MoNi (Pmma), +6.75% [001]/[100] shear strain
functional: MVS
density of states within about 0.2 eV of the Fermi level: 0.883 states/eV per atom
mean Fermi velocity: 3.301 10⁵ m/s

HfWO4 (Cmmm)
functional: hybrid DFT (HSE06)
density of states within about 0.2 eV of the Fermi level: 0.304 states/eV per atom

Ge7C (Pmm2)
functional: SevenNet-0 (machine-learned potential)
remark: doubtful: it relaxed to a cell whose proportions differ from the given one's by over 8%
formation energy: 0.25 eV/atom

LaSeO (I4/mmm)
functional: PET-OMAD-S+D3(BJ) (machine-learned potential)
bulk modulus: 56 GPa

LaAgCdSb2 (P3m1)
functional: DFT-PBEsol
remark: doubtful: the cell is unstable against strain in DFT
elastic constant C11: 104.3 GPa
elastic constant C12: 42.67 GPa
elastic constant C13: 38.81 GPa
elastic constant C33: 87.45 GPa
elastic constant C44: -10.68 GPa

HfAuIn (F-43m)
functional: WC
hole mass (harmonic mean over directions): 0.544 m_e
shear modulus (Hill average): 57.28 GPa
Young's modulus (Hill average): 149.5 GPa
elastic constant C11: 186.0 GPa
elastic constant C12: 98.34 GPa

YCo2Ag (P4/mmm)
functional: DFT (LDA)
volume: 14.7 Å³/atom

TiPdSi (F-43m)
functional: DFT-PBEsol
shear modulus (Hill average): 62.61 GPa
Young's modulus (Hill average): 166.2 GPa
elastic constant C11: 212.0 GPa
elastic constant C12: 134.0 GPa
elastic constant C44: 86.01 GPa

VNb4 (R-3m), on the lattice of VMo4
functional: DFT (r2SCAN)
density of states within about 0.2 eV of the Fermi level: 1.369 states/eV per atom
Drude plasma energy (mean over directions): 7.938 eV
Drude plasma energy (in the basal plane): 7.822 eV
Drude plasma energy (along c): 8.164 eV
resistivity times mean free path, ρλ (mean over directions): 4.472 10⁻¹⁶ Ω m²
resistivity times mean free path, ρλ (in the basal plane): 4.555 10⁻¹⁶ Ω m²

HfTaGe (Fmmm)
functional: mBEEF
volume: 17.3 Å³/atom

ordered Ba0.5Sr0.5YSe3 (Cm)
functional: MACE-MPA-0+D3(BJ) (machine-learned potential)
remark: doubtful: it relaxed to a cell whose proportions differ from the given one's by over 8%
formation energy: -1.74 eV/atom

Rb2AuCl (Fm-3m)
functional: hybrid DFT (HSE06)
density: 4.811 g/cm³
mean distance to the nearest neighbour: 3.563 Å
lattice constant a: 8.227 Å
mean distance from the Rb site to its 8 nearest neighbours: 3.563 Å

Cd3Hg2Zn2Se7 (R3m)
functional: PET-OMat-S (machine-learned potential)
lowest optical phonon at the zone centre (negative if imaginary): 17.30 cm⁻¹
mean lattice thermal conductivity at 300 K: 1.533 W/(m K)
lattice thermal conductivity across the c axis at 300 K: 1.598 W/(m K)
lattice thermal conductivity along the c axis at 300 K: 1.404 W/(m K)
mean lattice thermal conductivity at 300 K with a single isotope of each element: 1.546 W/(m K)

Sn3GeO8 (P-4m2), +1% biaxial strain in the (110) plane
functional: GW (G₀W₀@r2SCAN)
calculated band gap: 2.97 eV

SrSnV2O8 (P-3m1)
functional: MACE-MPA-0 (machine-learned potential)
volume: 16.2 Å³/atom

PdPt5Ge3 (Amm2)
functional: DFT-PBEsol
density of states within about 0.4 eV of the Fermi level: 0.231 states/eV per atom
shear modulus (Hill average): 41.11 GPa
Young's modulus (Hill average): 115.7 GPa
highest zone-centre vibration of the computed cell: 252.3 cm⁻¹
Poisson's ratio (Hill average): 0.407
longitudinal speed of sound in a polycrystal: 4.070 km/s

ordered Mg0.5Cd0.5O (R3m)
functional: DFT-PBEsol
bulk modulus: 108 GPa

rhombohedral Se (R-3), at 6 gigapascals
functional: HSE06+D3
calculated smallest direct gap: 1.806 eV
lab value: Se (P3221) at ambient pressure: smallest direct gap 1.95 eV (at an unstated temperature)

YNb2Al4 (I4/mmm)
functional: hybrid DFT (HSE06)
remark: doubtful: it includes the strain energy of another functional's geometry
formation energy: -0.52 eV/atom

zinc-blende HgS, under biaxial strain of +1% in the (001) plane
functional: WC
remark: doubtful: the pseudopotential, basis or grid may have caused an error; without LO-TO splitting
highest zone-center phonon frequency: 212 cm-1
lab value: HgS (F-43m): highest zone-centre phonon 177 cm⁻¹ (film, optical spectra)

LaCuO2 (P6_3/mmc), under biaxial strain of +0.5% in the (0001) plane
functional: TM
energy relative to the unstrained cell: 0.298 meV/atom
mean in-plane stress, positive in tension: 0.889 GPa

CuAl2 (Cmmm)
functional: DFT (r2SCAN)
electron-phonon coupling constant λ: 0.431
electrons' mean free path at 300 K: 12.53 nm

Mo3Ni (Pm-3n)
functional: SOGGA
density of states within about 0.2 eV of the Fermi level: 1.036 states/eV per atom
shear modulus (Hill average): 121.2 GPa
Young's modulus (Hill average): 317.3 GPa
elastic constant C11: 528.1 GPa
elastic constant C12: 151.1 GPa
elastic constant C44: 89.49 GPa

Zr3V3C5N (P4/mmm), with the lattice vectors of Ti3V3C5N
functional: HSE12
density of states within about 0.4 eV of the Fermi level: 0.285 states/eV per atom